wurtzite gallium arsenide, at a pressure of 2 GPa by PBE0 => calculated E_g 1.68 eV [observed: GaAs (F-43m) at ambient pressure: band gap 1.4 eV (300 K)]
TiTa (Cmmm), +1.5% uniaxial strain along [100] by MACE-MPA-0 (machine-learned potential) => elastic strain energy -0.080 meV/atom, tension-positive uniaxial stress -0.105 GPa
hexagonal bismuth bromide (P6₃22, No. 182), (0001) in-plane biaxial strain of -4.5% by LDA => effective mass of electrons 0.55 m_0
hexagonal SiGe (P6₃/mmc, No. 194) by GFN1-xTB (tight binding) => D(E) averaged from about 0.2 eV below to about 0.2 eV above E_F 0.500 states/eV per atom, average Fermi velocity 6.370 10⁵ m/s, relative total energy (C2/m phase taken as zero) 377.1 meV/atom
trigonal Zn₃Cd₂MgO₆ (P3m1, No. 156) by PBE => calculated E_g 0.29 eV
As₂SeS₂, two-dimensional (2D) nanosheet, under an in-plane biaxial strain of +1% by HSE06 => VBM depth below vacuum 6.40 eV
cubic Ta₂Ti (Fd-3m, No. 227) by WC => calculated E_g 0.00 eV
chalcopyrite silver indium selenide, at a pressure of 6 GPa by PBE => volume per atom 26.0 Å³/atom [observed: AgInSe2 (I-42d) at ambient pressure: volume 27.00 Å³/atom (diffraction)]
tetragonal NiMoRuSi₆ (I4mm, No. 107), at a pressure of 4.5 GPa by LAK => D(E) averaged from about 0.2 eV below to about 0.2 eV above E_F 0.319 states/eV per atom
B2 PtTi, at a pressure of 9 GPa by r²SCAN (remark: without LO-TO splitting) => highest Γ-point phonon frequency 168 cm⁻¹
trigonal Bi₂Hg₃ (P-3m1, No. 164) by PBE => volume per atom 30.5 Å³/atom
AgCrZrS4 (P2/m) by PBE => net magnetization 0.43 μB/atom
tetragonal Ca₅Si₃ (I4/mcm, No. 140) by MACE-MPA-0 (machine-learned potential) => volume per atom 26.9 Å³/atom [observed: volume 27.13 Å³/atom (diffraction)]
TiSSe, sheet by PBE => D(E) averaged from about 0.2 eV below to about 0.2 eV above E_F 0.262 states/eV per atom
10H-silicon carbide (P3m1, No. 156), under uniaxial strain of +1.2% in the [1-100] direction by GFN1-xTB (tight binding) => calculated E_g 2.26 eV [observed: unstrained SiC (3C): band gap 2.3 eV (indirect; same value listed for 0 K and room temperature)]
rhombohedral Cd₅S₃Se₂ (R3m, No. 160), (0001) in-plane biaxial strain of +2% by PET-MAD-S 1.6 (machine-learned potential) => volume per atom 27.3 Å³/atom
monoclinic PdPtTe₄ (C2/m, No. 12) by PBEsol => lattice parameter a 12.37 Å, b 4.038 Å, lattice parameter c 7.000 Å, ρ 9.339 g/cm^3, mean distance to the closest neighbouring atom 2.692 Å, angle β between the conventional lattice vectors a and c 124.4 deg
hexagonal lanthanum chloride, (0001) in-plane biaxial strain of +3.6% by HSE06@PBE => calculated smallest valence-to-conduction band gap at the same k-point 6.299 eV [observed: unstrained LaCl3 (P63/m): optical gap 6.53 eV (10 K, luminescence excitation spectrum)]
Ba3LaCr2O8 (Amm2) by r²SCAN => net magnetization 0.07 μB/atom
monoclinic TiZrHf₂O₈ (P2, No. 3) by PBE => E_form -3.37 eV atom⁻¹
B6N5As (R32) by rev-vdW-DF2 => direction-averaged hole mass m_h (harmonic mean) 0.422 m_0
rhombohedral Zn₅STe₄ (R3m, No. 160) by Stillinger-Weber (force field) => wavenumber of the lowest-lying optical phonon at the Brillouin zone centre (negative if imaginary) 36.86 cm⁻¹
trigonal Ge₂Ga₂S₅ (P-3m1, No. 164) by LDA => E_form -0.53 eV atom⁻¹
Cr2MoO9 (Cmmm) by PBE+rVV10L => D(E) averaged from about 0.4 eV below to about 0.4 eV above E_F 0.361 states/eV per atom, spin polarization around the Fermi energy -15.26 %, maximum site-projected spin moment 0.145 μB
AlTaO4 (C2/m) by mBJ => calculated E_g 5.40 eV
rhombohedral Al₂AsSb (R3m, No. 160) by MACE-MPA-0+D3(BJ) (machine-learned potential) => Hill-averaged shear modulus G_H 28.32 GPa, Hill-averaged Young's modulus 74.86 GPa, second-order elastic constant C11 112.5 GPa, second-order elastic constant C12 48.04 GPa, second-order elastic constant C13 45.61 GPa, second-order elastic constant C33 126.5 GPa
tetragonal Ni₂CoMgC (P4/mmm, No. 123) by SevenNet-0 (machine-learned potential) => volume per atom 11.0 Å³/atom
bulk Janus 3R-MoSSe, (0001) in-plane biaxial strain of -2% by PBE+D3(BJ) => lattice parameter a 3.152 Å, lattice parameter c 18.62 Å, ρ 6.436 g/cm^3, mean distance to the closest neighbouring atom 2.431 Å, shortest bond length from Mo to its first coordination sphere 2.389 Å, longest Mo bond length in the first coordination shell 2.514 Å
trigonal Al₆NP₃Sb₂ (P3m1, No. 156), at a pressure of 6 GPa by PBE => D(E) averaged from about 0.4 eV below to about 0.4 eV above E_F 0.124 states/eV per atom
SnGeSb₄Te₈, two-dimensional (2D) nanosheet by HSE03 => VBM depth below vacuum 4.95 eV
cubic PdNi₇ (Fm-3m, No. 225) by r²SCAN => D(E) averaged from about 0.2 eV below to about 0.2 eV above E_F 1.191 states/eV per atom, spin polarization around the Fermi energy -78.02 %, Hill-averaged shear modulus G_H 97.29 GPa, Hill-averaged Young's modulus 250.8 GPa, second-order elastic constant C11 283.8 GPa, second-order elastic constant C12 155.5 GPa
orthorhombic SnInAuO₄ (Pmc2₁, No. 26) by SevenNet-l3i5 (machine-learned potential) (remark: without LO-TO splitting) => highest Γ-point phonon frequency 592 cm⁻¹